First-principles data

Compound  Space group  Case  experimental value  Theory  Remark  Result
InAl6Sb5As2  Imm2  -  -  DFT-PBEsol  -  density 4.366 g/cm³; mean distance to the nearest neighbour 2.608 Å; lattice constant a 4.300 Å; lattice constant b 4.312 Å; lattice constant c 42.47 Å; mean distance from the Sb site to its 4 nearest neighbours 2.668 Å
LiSbCr4O8  Imm2  -  -  DFT-PBEsol  -  mean electron mass 0.83 electron masses
GeSi3O8  C2  biaxial ε∥ = -2.4%, (100) plane  -  DFT-PBEsol  -  energy relative to the unstrained cell 3.009 meV/atom; mean in-plane stress, positive in tension -1.000 GPa
NiTiCl6  R3  biaxial ε∥ = -3%, (0001) plane  -  rev-vdW-DF2  -  strain normal to the (0001) plane 1.274 %
PbNiBO4  Ccc2  -  -  PBE+U  -  largest spin moment on one atom 1.880 μB
Nd2NiO4  I4/mmm  at 6 GPa  -  DFT-PBE  not the ground state; doubtful  density of states within about 0.2 eV of the Fermi level 0.510 states/eV per atom; spin polarisation near the Fermi level 48.49 %
RbCaHfNbO6  F-43m  -  -  MACE-MPA-0 (machine-learned potential)  -  lowest optical phonon at the zone centre (negative if imaginary) -171.3 cm⁻¹
PbB2GeO6  R-3  -  -  DFT-PBEsol  -  hole mass (harmonic mean over directions) 1.620 m_e; shear modulus (Hill average) 57.72 GPa; Young's modulus (Hill average) 151.3 GPa; elastic constant C11 296.7 GPa; elastic constant C12 95.27 GPa
tantalum(IV) carbide  P6_3mc  relaxed from P63mc polymorph 2  -  DFT (r2SCAN)  doubtful: it includes the strain energy of another functional's geometry  energy relative to the P3m1 structure 0.45 meV/atom
CoAg  R-3m  -  -  DFT (r2SCAN)  -  density of states within about 0.2 eV of the Fermi level 0.533 states/eV per atom; mean Fermi velocity 5.475 10⁵ m/s; spin polarisation near the Fermi level -51.68 %; largest spin moment on one atom 2.014 μB
In3Al2As2Sb3  Imm2  +4.5% shear strain between [010] and [100]  -  DFT-PBE  -  mean distance to the nearest neighbour 2.686 Å; shortest distance from As to its first shell of neighbours 2.568 Å; longest distance from As to its first shell of neighbours 2.710 Å
Dy2Cr3Fe14P3  R-3m  -  -  DFT-PBE  4f levels left out  theoretical gap between filled and empty bands at the mesh's k-points, which can be wider than the band gap (0 if under 0.1 eV) 0.00 eV
Li2MnCo3O8  R3m  -  -  DFT-PBE  -  density 4.721 g/cm³; mean distance to the nearest neighbour 1.861 Å; lattice constant a 5.675 Å; lattice constant c 14.13 Å; mean distance from the Mn site to its 4 nearest neighbours 1.867 Å
Mo2Te3S  -  two-dimensional crystal, under an in-plane biaxial strain of +1.2%  -  HSE06@PBE  -  theoretical smallest direct gap 1.415 eV
cadmium indium selenide  C2  -  -  MACE-MPA-0 (machine-learned potential)  -  energy relative to the I-42m order -3.087 meV/atom
Fe2CoCu  Cmmm  -  -  MACE-MPA-0 (machine-learned potential)  -  volume 12 Å³ per atom
SrPbZr2O6  P4/mmm  on the lattice of SrPbTi2O6  -  SCAN  doubtful  hole mass (harmonic mean over directions) 0.660 m_e
MgTe  F-43m  -  band gap = 3.67 eV (2 K)  HSE06@PBE  -  theoretical smallest direct gap 3.240 eV
Al8P3As5  Cm  Cm ordering, 54% unlike pairs  -  GFN1-xTB (tight binding)  -  volume 21 Å³ per atom
ScLuAl2O6  Pmma  at 6 GPa  -  DFT-PBE  -  longest distance from O to its first shell of neighbours 2.125 Å; change in volume -2.998 %
TaTi3Se8  P-3m1  -  -  DFT (LDA)  -  density of states within about 0.4 eV of the Fermi level 0.387 states/eV per atom
HfZr3CN3  Amm2  -2.4% uniaxial deformation along [001]  -  AM05  -  theoretical band gap 0.0 eV
FeSb3  Im-3  -  -  DFT-PBEsol  -  density of states within about 0.4 eV of the Fermi level 0.744 states/eV per atom; spin polarisation near the Fermi level -59.70 %; shear modulus (Hill average) 47.85 GPa; Young's modulus (Hill average) 122.2 GPa; elastic constant C11 188.2 GPa; elastic constant C12 43.12 GPa
Mn3SnC  Pm-3m  biaxial ε∥ = +1.2%, (111) plane  -  DFT-PBEsol  -  volume 12 Å³ per atom
WMo3Te8  P-6m2  +3% [1-100] uniaxial strain, lateral dimensions fixed  -  r2SCAN+rVV10  -  mean electron mass 0.80 electron masses
Ti3C2Si MAX phase  -  biaxial ε∥ = +2.4%, (0001) plane  -  DFT-PBE  -  density of states within about 0.4 eV of the Fermi level 0.310 states/eV per atom
cesium hexaiodoplatinate(IV)  Fm-3m  biaxial ε∥ = +1.6%, (111) plane  -  DFT (r2SCAN)  -  mean electron mass 0.43 electron masses
Sn3GeO8  Cmmm  +1% uniaxial deformation along [010]  -  DFT-PBEsol  -  lattice constant a 6.622 Å; lattice constant b 6.706 Å; lattice constant c 6.256 Å; density 6.656 g/cm³; mean distance to the nearest neighbour 1.976 Å; shortest distance from Sn to its first shell of neighbours 2.037 Å
MgCrPBr  Pmm2  applied [010]–[001] shear of +3%  -  revPBE  -  net moment 1.0 μB per atom
arsenic  Cmce  +3% uniaxial deformation along [001]  unstrained As (Cmce): volume = 22.43 Å³/atom (diffraction)  DFT (LDA)  -  volume 22 Å³ per atom
Zr4S5Se3  -  two-dimensional crystal, under an in-plane biaxial strain of +1.6%  -  HSE06@PBE  -  ionization potential 6.5 eV
NbW2CN2  P-6m2  biaxial ε∥ = -0.8%, (0001) plane  -  PET-OMAD-S (machine-learned potential)  -  energy relative to the unstrained cell 2.764 meV/atom; mean in-plane stress, positive in tension -5.409 GPa